DFT results

formula	symmetry	theory	energy of formation [eV per atom]	expt.
orthorhombic EuCdGeS4	Ama2	HSE06 hybrid DFT	-1.10	-
3R-CuFeO2	-	r2SCAN+D3	-1.20	formation enthalpy -122.5 kcal/mol, or -1.328 eV/atom (298 K)
green phase BaDy2CuO5	-	BLYP	-2.80	-
BiTeI	P3m1	vdW-DF3-opt2	-0.35	formation enthalpy -82.58 kJ/mol (298 K, EMF data of Aliev and Babanly 2008)
NiCr2O4	Fd-3m	optB88-vdW	-1.84	formation enthalpy -1375.7 kJ/mol (cubic, 298 K)
hexagonal Hg3AsS4Br	P63mc	vdW-DF2	-0.12	-
wurtzite-derived Zn2PN3	-	DFT (PBE)	-0.35	-
B2 NiAl	Pm-3m	RPBE	-0.64	formation enthalpy -120 kJ/mol, or -0.64 eV/atom (thermochemical measurement)